Task: estimate the GGA-PBE result for HgZn3S4 in P3m1 (+1.5% biaxial strain in the (0001) plane, other dimensions held) (remark: doubtful).
Answer: ε(0) 12

Task: estimate the LDA result for Pb2ZrSnO6 (lead zirconium tin oxide) in P4/mmm (at 16 GPa).
Answer: electron effective mass 0.25 m₀

Q: What does r²SCAN give for FeB-type HfSi in Pnma (+1% uniaxial strain along [100])?
A: The largest Hf–ligand distance in the first coordination shell is 2.893 angstrom and the ⟨ε⊥⟩ is -0.280 %.

Task: estimate the HSE06@PBE result for anatase-type SnO2 (+2.4% biaxial strain in the (001) plane).
Answer: calculated smallest valence-to-conduction band gap at the same k-point 3.564 eV
As measured, SnO2 (P42/mnm) has a band gap of 3.6 eV (n-type).

Q: What does LDA give for TaHf2C3 (tantalum hafnium carbide) in P-3m1?
A: The DOS near EF (about ±0.2 eV) is 0.237 states/eV per atom.

Task: estimate the GGA-PBEsol result for orthorhombic LaScO3 in Pnma.
Answer: enthalpy of formation -3.6 eV/atom

Task: estimate the r²SCAN result for HfTaSnS6 in P3m1 (at 4 GPa).
Answer: DOS near EF (about ±0.2 eV) 0.232 states/eV per atom

Q: What does r²SCAN give for CuO (copper oxide) in P4_2/mnm?
A: The volume per atom is 12 A^3/atom.
Experimentally, CuO (C2/c) has a volume of 10.11 Å³/atom (diffraction).

Q: What does GGA-PBE give for RbAu3Se2 in P-3m1 (+0.75% uniaxial strain along [0001]) (remark: without LO-TO splitting)?
A: The highest optical phonon frequency at Γ is 234 cm^-1.

Task: estimate the GLLB-SC result for Al3 As1 Ga1 Sb3 in Cm (-2% biaxial strain in the (100) plane).
Answer: calculated band-gap energy 1.2 eV

Q: What does GGA-PBEsol give for a sheet of BiSbS3?
A: The average distance from each atom to its closest neighbor is 2.659 angstrom, the thickness d from the bottommost to the topmost atom is 6.538 angstrom, the cell length a is 3.924 angstrom, the b lattice parameter is 6.866 angstrom and the mean first-shell distance at the S site is 2.806 angstrom.

Q: What does PBE+D3 give for C1 Cd2 K4 S2 in P4/mmm (at 1.5 GPa)?
A: The calculated band-gap energy is 0.0 eV.

Q: What does SevenNet-l3i5 (machine-learned potential) give for BaPbSn2O6 (barium lead tin oxide) in P4/mmm (-1% uniaxial strain along [110])?
A: The energy difference ΔE with respect to the unstrained lattice is 0.959 meV/atom and the uniaxial stress σ (positive in tension) is -2.141 GPa.

Task: estimate the HSE06@PBE result for GaAl2N3 in P63mc.
Answer: calculated band-gap energy 4.6 eV
Experimentally, GaAl2N3 (alloy, P63mc) has a band gap of 4.87 eV (film, optical transmittance and reflectance).

Q: What does GGA-PBE give for baddeleyite TiO2?
A: The volume per atom is 10 A^3/atom.
Measurements on it find a volume of 8.68 Å³/atom (diffraction).

Task: estimate the HSEsol result for a sheet of InSe.
Answer: calculated band-gap energy 2.5 eV

Q: What does LDA give for Co in Fm-3m?
A: The DOS near EF (about ±0.2 eV) is 1.257 states/eV per atom, the average band velocity magnitude at EF is 3.454 10⁵ m/s, the DOS spin polarization near EF is -55.10 %, the G_Hill is 124.4 GPa, the Young's modulus (Voigt–Reuss–Hill average) is 322.6 GPa and the elastic stiffness c11 is 360.6 GPa.
When Co (Fm-3m) is measured, the Young's modulus is 199.7 GPa (β (fcc), 298 K) and the C11 is 225 GPa (298 K). When Co (P63/mmc) is measured, the shear modulus is 77.47 GPa (averaged experimental value referred to 0 K).

Q: What does MS2 give for ordered AlP0.5As0.5 in P-4m2?
A: The lowest Γ-point phonon frequency excluding acoustic modes (imaginary reported as negative) is 128.4 cm^-1.

Q: What does MACE-MPA-0 (machine-learned potential) give for TaVN2 (tantalum vanadium nitride) in P-6m2?
A: The enthalpy of formation is -1.0 eV/atom.

Task: estimate the MACE-MPA-0 (machine-learned potential) result for Sr2TiNbO6 (strontium titanium niobium oxide) in I4/m (-1.5% biaxial strain in the (001) plane).
Answer: volume per atom 13 A^3/atom

Task: estimate the LDA result for YAlO3 (yttrium aluminum oxide) in Imma (at 9 GPa).
Answer: calculated smallest valence-to-conduction band gap at the same k-point 4.363 eV

Task: estimate the PET-MAD-S 1.6+D3(BJ) (machine-learned potential) result for CuAlTe2 (copper aluminum telluride) in P3m1 (-0.5% biaxial strain in the (0001) plane).
Answer: lowest Γ-point phonon frequency excluding acoustic modes (imaginary reported as negative) 41.53 cm^-1

Task: estimate the AM05 result for Ba2AgSb (barium silver antimonide) in Fm-3m.
Answer: volume per atom 35 A^3/atom

Task: estimate the LDA result for ordered MgS0.5Te0.5 in R3m.
Answer: volume per atom 27 A^3/atom